Ti2PtCu in P4/mmm
functional: DFT-r2SCAN
interband ε2 (0.5 eV): 78
interband ε2 (0.75 eV): 42
interband ε2 (1 eV): 36
interband ε2 (1.25 eV): 28
interband ε2 (1.5 eV): 23
interband ε2 (2 eV): 15

SnCdSBr2 in #63
functional: DFT-HSE06
theoretical band gap: 3.0 eV
experimental value: SnCdSBr2 (orthorhombic): band gap = 2.72 eV

Bi8PdBa4 in #25
functional: r2SCAN+rVV10
volume: 35 Å³/atom

Ag6SeS2 in #12
functional: DFT-r2SCAN
remark: elastically unstable
elastic constant (C11): 61.9 GPa
elastic constant (C12): 35.7 GPa
elastic constant (C13): 34.1 GPa
elastic constant (C22): 54.1 GPa
elastic constant (C23): 16.7 GPa
elastic constant (C33): 47.7 GPa

NSe2Cl3 in #14
functional: r2SCAN+rVV10
energy above hull: 266 meV/atom
cohesive energy: 2.43 eV/atom
density: 3.12 g/cm³

Na3Ag3MgBr8 in R-3m
functional: r2SCAN+rVV10
field gradient Vzz (Mg): 0.048 ×10²¹ V/m²
field gradient's asymmetry (Mg): 0.00
quadrupole coupling size (Mg): 0.230 MHz
highest NQR line (Mg): 0.069 MHz

lacroixite (NaAlPO4F)
functional: DFT-r2SCAN
mean electron mass: 0.49 m_e

Ac2NpO6 in Pnnm
functional: DFT-r2SCAN
net moment: 0.1 μB/atom

Y2PtCuGa4 in Amm2
functional: DFT-r2SCAN
reflectance (450 nm): 50 %
reflectance (550 nm): 54 %
reflectance (633 nm): 56 %
reflectance (650 nm): 57 %

Al5Sr5Sb in #187
functional: DFT-r2SCAN
shear modulus: 23.8 GPa
Young's modulus: 59.0 GPa
Poisson ratio: 0.24
density: 3.64 g/cm³
hydrostatic bulk modulus: 37.7 GPa
universal anisotropy index: 0.10

Na2MnU2(C2O4)6·4H2O in #2
functional: r2SCAN+U
shear modulus: 18.7 GPa
Young's modulus: 49.1 GPa
Poisson ratio: 0.31
density: 3.32 g/cm³
hydrostatic bulk modulus: 41.8 GPa
universal anisotropy index: 1.9

Sr5Si7 in P-62m
functional: DFT-r2SCAN
wavelength (dip in reflectance): 640 nm
reflectance (dip in reflectance): 34 %

Ru3Mg2La5 in #199
functional: DFT-r2SCAN
quadrupole coupling size (Ru): 157 MHz
highest NQR line (Ru): 45.1 MHz

Sb2Se3 in #11
functional: r2SCAN+rVV10
bulk modulus: 28 GPa
experimental value: Sb2Se3 (Pnma): bulk modulus = 32.7 GPa (powder, pressure-volume equation of state)

NbVSe5 in P21/m
functional: DFT-HSE06
theoretical band gap: 0.0 eV

PdK2H4 in #139
functional: DFT-r2SCAN
elastic constant (C11): 27.1 GPa
elastic constant (C12): 9.7 GPa
elastic constant (C13): 10.2 GPa
elastic constant (C33): 33.4 GPa
elastic constant (C44): 7.7 GPa
elastic constant (C66): 7.8 GPa